LiSm2OsO6 in P21/c by hybrid DFT (HSE06) (remark: 4f levels left out) -> calculated least direct gap 2.42 eV, calculated band gap with spin-orbit coupling 2.30 eV
YAgS2 in R3m by HSE06+D3 -> calculated least direct gap 3.42 eV, calculated band gap with spin-orbit coupling 2.51 eV, density 4.77 g/cm³, energy above competing phases 58 meV/atom
BaTi₂O₅ in No. 62 by r2SCANh -> calculated least direct gap 4.46 eV, calculated band gap with spin-orbit coupling 4.26 eV, density 4.75 g/cm³, energy above competing phases 0 meV/atom; vs experimental value: BaTi2O5 (C2): band gap = 3.4 eV (single crystal, optical absorption edge); BaTi2O5 (monoclinic, C2): density = 5.2 g/cm³ (single crystal)
Sr₂OSe in No. 59 by hybrid DFT (HSE06) -> calculated least direct gap 3.21 eV, density 4.55 g/cm³, energy above competing phases 43 meV/atom
LaBi3Te6 in R3m by hybrid DFT (HSE06) -> calculated least direct gap 0.99 eV
ordered In₀.₅Ga₀.₅N in No. 26 by hybrid DFT (HSE06) -> calculated least direct gap 1.59 eV; vs experimental value: In0.5Ga0.5N (alloy, wurtzite, P63mc): band gap = 1.75 eV (film, 295 K, optical absorption)
Cd₅OS₄ in No. 119 by hybrid DFT (HSE06) -> calculated least direct gap 1.74 eV, calculated band gap with spin-orbit coupling 1.72 eV
KPbPS₄ in No. 62 by hybrid DFT (HSE06) -> calculated least direct gap 3.28 eV
LaWO4Cl in Pnma by hybrid DFT (HSE06) -> calculated least direct gap 4.73 eV
NbFeSb in No. 216 by hybrid DFT (HSE06) -> calculated least direct gap 2.12 eV
cotunnite-type CaH₂ by hybrid DFT (HSE06) -> calculated least direct gap 4.88 eV
LiVF3 in R3c by hybrid DFT (HSE06) -> calculated least direct gap 3.77 eV
TeO₃ in No. 167 by hybrid DFT (HSE06) -> calculated least direct gap 3.02 eV, calculated band gap with spin-orbit coupling 3.02 eV, density 6.32 g/cm³, energy above competing phases -15 meV/atom; vs experimental value: band gap = 3.25 eV (VF3-type rhombohedral (phase I, beta-TeO3), powder), density = 5.08 g/cm³ (288 to 298 K)
Mg3In2S6 in R3 by hybrid DFT (HSE06) -> calculated least direct gap 2.69 eV
Mg₃TeSe₂ in No. 36 by hybrid DFT (HSE06) -> calculated least direct gap 3.44 eV
BaYCuTe3 in Cmcm by hybrid DFT (HSE06) -> calculated least direct gap 1.52 eV
Zn₂SiS₄ in No. 121 by B3LYP -> calculated least direct gap 4.29 eV, density 3.09 g/cm³, energy above competing phases 26 meV/atom
Mn₃Al₂Ge₃O₁₂ garnet by r2SCAN+U -> calculated least direct gap 3.16 eV
huntite-type YGa3(BO3)4 in R32 by hybrid DFT (HSE06) -> calculated least direct gap 7.05 eV, calculated band gap with spin-orbit coupling 6.77 eV
zircon-type TbCrO₄ by hybrid DFT (HSE06) (remark: 4f levels left out) -> calculated least direct gap 2.33 eV, calculated band gap with spin-orbit coupling 2.01 eV
RbNaTa2O6 in P4/mmm by hybrid DFT (HSE06) -> calculated least direct gap 3.80 eV
OsSbTe in No. 14 by hybrid DFT (HSE06) -> calculated least direct gap 1.79 eV
PbSb2O6-type SrSb₂O₆ in No. 162 by hybrid DFT (HSE06) -> calculated least direct gap 5.11 eV
Li₅Ni₃Ti₂O₁₀ in No. 2 by r2SCAN+U -> calculated least direct gap 0.76 eV
RbPbIO₆ in No. 182 by hybrid DFT (HSE06) -> calculated least direct gap 3.30 eV, calculated band gap with spin-orbit coupling 3.17 eV, density 5.29 g/cm³, energy above competing phases 29 meV/atom
Ag₂HgGeTe₃S in No. 8 by hybrid DFT (HSE06) -> calculated least direct gap 0.73 eV, density 6.21 g/cm³, energy above competing phases 34 meV/atom
Na₃Bi₂(BO₃)₃ in No. 14 by r2SCANh -> calculated least direct gap 4.68 eV, calculated band gap with spin-orbit coupling 4.16 eV, density 5.09 g/cm³, energy above competing phases 36 meV/atom
AlGeTe₃ in No. 162 by HSE06+D3 -> calculated least direct gap 1.55 eV, calculated band gap with spin-orbit coupling 1.13 eV, density 5.78 g/cm³, energy above competing phases -18 meV/atom
Li₂CdO₂ in No. 164 by hybrid DFT (HSE06) -> calculated least direct gap 3.91 eV, calculated band gap with spin-orbit coupling 3.61 eV
stannite CuZn₂GaSe₄ in No. 121 by hybrid DFT (HSE06) -> calculated least direct gap 1.86 eV, calculated band gap with spin-orbit coupling 1.78 eV
Ca₃Sb₂ in No. 206 by hybrid DFT (HSE06) -> calculated least direct gap 2.21 eV, calculated band gap with spin-orbit coupling 2.07 eV, density 3.07 g/cm³, energy above competing phases 56 meV/atom
Al₂V₄O₉ in No. 165 by hybrid DFT (HSE06) -> calculated least direct gap 2.34 eV